Formula	Symmetry	Case	measured	Method	Remark	Result
cubic ordered BaTi0.5Zr0.5O3	Fm-3m	Sb incorporated on the Zr sublattice (Sb_Zr), substituted fraction x = 1/4	-	DFT (PBEsol)	-	lattice constant a 8.162 Å; mean distance from the doped site to its 6 nearest neighbours 2.067 Å; change in volume per atom -0.168 %
tetragonal TiAg	P4/nmm	-	-	WC	doubtful	mean Fermi velocity 3.994 10⁵ m/s
orthorhombic Ti3Sn	-	-	-	PW91	-	density of states within about 0.2 eV of the Fermi level 0.991 states/eV per atom
trigonal YScGaN3	P3m1	neutral vacant Ga site (Va_Ga), -3% biaxial strain in the (0001) plane, 24-atom supercell	-	DFT (PBE)	-	mean outward shift of the defect site's first shell of neighbours 0.117 Å; largest shift of a host atom 0.141 Å
ordered W0.5Mo0.5Te1.5S0.5	-	2D form	-	optB88-vdW	doubtful: it includes the strain energy of another functional's geometry	formation energy -0.26 eV/atom
hexagonal MoP	-	(11-20) facet, 8.1 Å thick	-	DFT (LDA)	-	density of states within about 0.2 eV of the Fermi level 0.970 states/eV per atom
rhombohedral Mo2As2O	R-3m	(0001) facet, 12.6 Å thick	-	DFT (r2SCAN)	doubtful: it includes the strain energy of another functional's geometry	surface energy 0.55 J/m2
PdNiSi2	Pmc21	(010) surface, 17.8 Å film	-	DFT (LDA)	-	calculated band gap 0.00 eV
IrCoGeSi	P21	(001) surface, 9.6 Å film	-	DFT (PBE)	-	work function 4.51 eV
orthorhombic PdSn4	Ccce	-	formation enthalpy = -135 kJ/mol	DFT (PBEsol)	-	formation energy -0.29 eV/atom
RbLaO2	R-3m	-	volume = 19.82 Å³/atom (diffraction)	AM05	-	volume 19.6 Å³/atom
GeSSe	-	neutral Se vacancy in a sheet, 36-atom cell	-	DFT (PBEsol)	doubtful	work function 5.07 eV